First-principles data

A nanosheet of Pb2SSe (+1% biaxial strain in its plane) was studied in hybrid DFT (HSE06), where its calculated Eg equals 1.88 eV.
Cu3Ru (No. 47) was studied in DFT-PBE, where its calculated Eg equals 0.00 eV.
Within DFT (LDA), AsBGaN (No. 187) (+2% uniaxial strain along [11-20], other dimensions held) is found to have a calculated Eg of 0.62 eV.
Within DFT (r2SCAN), HfO8TiZr2 (No. 111) (at 7.5 GPa) is found to have a calculated Eg of 3.86 eV.
Within DFT-PBEsol, Br4TlY (No. 65) is found to have a calculated Eg of 2.75 eV.
Within hybrid DFT (HSE06), MgPb3Se2Te2 (P3m1) is found to have a calculated Eg of 1.14 eV.
In2GaAs3 (P63mc) (+0.5% biaxial strain in the (0001) plane) was studied in MS2, where its calculated Eg equals 0.00 eV.
Experimentally, BrCs (Pm-3m) has a band gap of 7.5 eV (mean value). B2 BrCs was studied in B3LYP, where its calculated Eg equals 6.18 eV.
KLiS2 (No. 156) was studied in HSE06@PBE, where its calculated Eg equals 2.20 eV.
As measured, O3Sc2 (Ia-3) has a band gap of 5.7 eV. O3Sc2 (No. 160) was studied in HSEsol, where its calculated Eg equals 4.55 eV.
Within LDA (VWN), a nanosheet of HfMoTe4 is found to have a calculated Eg of 0.00 eV.
Within PBEsol0, AsCdO6V (No. 2) is found to have a calculated Eg of 3.54 eV.
Within RPBE, Ba2TiSnO6 (P4/mmm) is found to have a calculated Eg of 1.91 eV.
ScInGa2O6 (R3) (+1.6% biaxial strain in the (0001) plane) was studied in DFT-PBEsol, where its calculated Eg equals 2.56 eV.
AsGa3P2 (No. 156) (on the lattice of Al3P2As) was studied in GW (G0W0 from PBE), where its calculated Eg equals 1.77 eV.
Within r2SCAN+rVV10, In4ClI3 (P3m1) is found to have a calculated Eg of 0.20 eV.
Within DFT-PBE, N2TiZr (No. 123) (+0.5% uniaxial strain along [001]) is found to have a calculated Eg of 0.00 eV.
CoF4Fe (No. 65) (-0.8% uniaxial strain along [010]) was studied in vdW-DF-C09, where its calculated Eg equals 0.00 eV.
SnGeTe2 (Pmn21) (-1.5% biaxial strain in the (010) plane) was studied in rVV10, where its calculated Eg equals 0.00 eV.
CaCl3Tl (No. 221) (on the lattice of CsCaCl3) was studied in DFT (LDA), where its calculated Eg equals 3.71 eV.
Measurements on unstrained Cl2Mg (R-3m) find a band gap of 7.5 eV (estimated from Cl K X-ray emission and absorption spectra). Within PBEsol+D3, Cl2Mg (No. 136) (-2% biaxial strain in the (001) plane) is found to have a calculated Eg of 4.80 eV.
O6PbSr2Zr (No. 87) was studied in HSE06@PBE, where its calculated Eg equals 3.97 eV.
Within PBE0@PBE, KLiO6Ta2 (No. 146) is found to have a calculated Eg of 5.15 eV.
Within hybrid DFT (HSE06), In2TeSe (R3m) is found to have a calculated Eg of 0.66 eV.
Ag3PS3 (No. 161) was studied in HSE06@PBE, where its calculated Eg equals 2.05 eV.
Within DFT-PBE, La2ScYO6 (P4/mmm) is found to have a calculated Eg of 1.77 eV.
S4TiV (No. 164) (on the lattice of TiSnS4) was studied in r2SCAN+rVV10, where its calculated Eg equals 0.00 eV.
Within GW (G0W0 from PBEsol), BGaP2 (No. 156) is found to have a calculated Eg of 0.98 eV.
Measurements on SiC (R3m) find a band gap of 2.73 eV (24R, indirect, exciton energy gap, free-exciton binding energy not added, low temperature, optical absorption and luminescence). Within vdW-DF, 24R-SiC (R3m) is found to have a calculated Eg of 2.02 eV.
Within DFT (LDA), rock-salt MgS is found to have a calculated Eg of 2.57 eV.
Within B3LYP, Na2O4S (No. 63) is found to have a calculated Eg of 6.99 eV.
Within GW (G0W0 from PBE), Al2SSe (No. 187) (on the lattice of Ga2SeS) is found to have a calculated Eg of 1.92 eV.